formula  symmetry  system  method  remark  result  experiment
Na$_{2}$BaMgP$_{2}$O$_{8}$  P$\bar{3}$  nitrogen on the oxygen site (NO) (5-fold site), substituted fraction x = 1/24  TM  doubtful: it includes the strain energy of another functional's geometry  substitutional energy 5.37 eV  -
CsKSiH$_{6}$  F$\bar{4}$3m  -  PET-OMat-S (machine-learned potential)  -  longitudinal wave velocity of the polycrystalline aggregate 3.230 km/s; v$_{t}$ (polycrystal) 1.779 km/s; Θ$_{D}$ (elastic) 234.6 K  -
orthorhombic ZnSiN$_{2}$  -  lead on the silicon site (PbSi), substituted fraction x = 1/8  hybrid DFT (HSE06)  -  lattice constant a 5.336 angstrom; cell parameter along the b axis 6.335 angstrom; cell parameter along the c axis 5.093 angstrom; avg. dopant–NN distance (4 neighbors) 2.087 angstrom; lattice volume change on a per-atom basis 4.500 %  -
NbW3Se4Te4  Pm  neutral Nb-on-Te antisite (site 2 of 4), 24-atom cell, from the pure elements  r²SCAN+rVV10  -  E$_{f}$ 2.64 eV  -
ilmenite NiTiO3  R-3  Sr substituting for Ti, 1 in 8  hybrid DFT (HSE06)  not the ground state  calculated widest DOS gap near the Fermi level E$_{F}$ 1.645 eV; calculated energy separation between the highest filled and lowest empty states 0.396 eV; net μ$_{spin}$ per cell 14 Bohr magnetons; maximum local spin moment 1.722 Bohr magnetons  -
Ag$_{2}$GeS$_{2}$Te(010) surface  Imm2  d$_{slab}$ = 17.8 Å  hybrid DFT (HSE06)  -  calculated min. direct gap 1.077 eV  -
Pt$_{4}$Ni$_{3}$Al$_{2}$ intermetallic  C2/m  gold on the platinum site (AuPt) (next to 4 Al, 4 Ni and 4 Pt), substituted fraction x = 1/16  DFT (r2SCAN)  -  lattice constant a 8.070 angstrom; cell parameter along the b axis 3.860 angstrom; cell parameter along the c axis 7.916 angstrom; avg. dopant–NN distance (12 neighbors) 2.709 angstrom; lattice volume change on a per-atom basis 0.446 %  -
TiNb$_{4}$C$_{4}$ (titanium niobium carbide)  I4/m  (001) surface, d$_{slab}$ = 6.7 Å  vdW-DF3-opt1  -  WF 3.90 eV  -
ScRhAu$_{2}$ intermetallic  I4/mmm  -  DFT (PBEsol)  -  compression modulus 173 GPa  -
Cu$_{2}$CoBr$_{4}$ (copper cobalt bromide)  I$\bar{4}$2m  (101) surface, d$_{slab}$ = 14.8 Å  hybrid DFT (HSE06)  -  E$_{vac}$ − E$_{CBM}$ 3.79 eV  -
InGa4P3As2  I-4m2  neutral P interstitial, 30-atom cell  DFT (r2SCAN)  -  calculated widest DOS gap near the Fermi level E$_{F}$ 0.705 eV; calculated energy separation between the highest filled and lowest empty states 0.000 eV  -
ordered Zn$_{0.5}$Cd$_{0.5}$Se$_{2}$  P2$_{1}$/c  -  WC  doubtful: it includes the strain energy of another functional's geometry  E$_{mix}$ (ref. CdSe$_{2}$ and ZnSe$_{2}$, both Pa$\bar{3}$) 3.233 meV/atom  -
Ta$_{3}$TeI$_{7}$  P6$_{3}$mc  sheet, 2 ML  DFT-LDA  doubtful  E$_{vac}$ − E$_{CBM}$ 5.31 eV  -
FeBi$_{2}$ intermetallic  I4/mcm  (101) surface, d$_{slab}$ = 4.4 Å  DFT (r2SCAN)  doubtful: it includes the strain energy of another functional's geometry  surface energy per unit area 0.42 J m⁻²  -
NbRh intermetallic  Pmma  (100) surface, d$_{slab}$ = 20.4 Å  DFT-LDA  -  WF 4.53 eV  -
GeO$_{2}$(001) surface  C2/m  d$_{slab}$ = 6.0 Å  HISS  -  calculated min. direct gap 5.971 eV  bulk GeO2 (rutile, P42/mnm): band gap 4.68 eV (10 K, optical absorption)